DFT results

Compound & Space group & Case & experimental value & Method & Cell volume per atom [Å3/atom] \\
\hline
galena (PbS) & Fm-3m & at 2 GPa & PbS (Fm-3m) at ambient pressure: volume 26.06 Å³/atom (250 K, diffraction) & PBEsol & 25 \\
orthorhombic KZnMnF$_{6}$ & Imma, No. 74 & - & - & PBE+U & 16 \\